First-principles data

Calculations on MgRh4Al3 (P4/mmm) with phonons alone in PBEsol, at 300 K yield a mean free path of electrons at 300 K of 60.8 nm. With DFT-r2SCAN, we obtain for AlSiY (P-6m2, No. 187) a volume of 20.1 Å³/atom. Experimentally, AlSiY (Cmcm) has a volume of 19.57 Å³/atom (diffraction). With phonons alone in r2SCAN, at 300 K, we obtain for GaLi<sub>2</sub>Pt (F-43m, No. 216) a mean free path of electrons at 300 K in r2SCAN of 10.6 nm. With time-dependent LDA, we obtain for BPt<sub>4</sub> (Pmma, No. 51) a main peak of electron energy loss by TDDFT of 31.3 eV.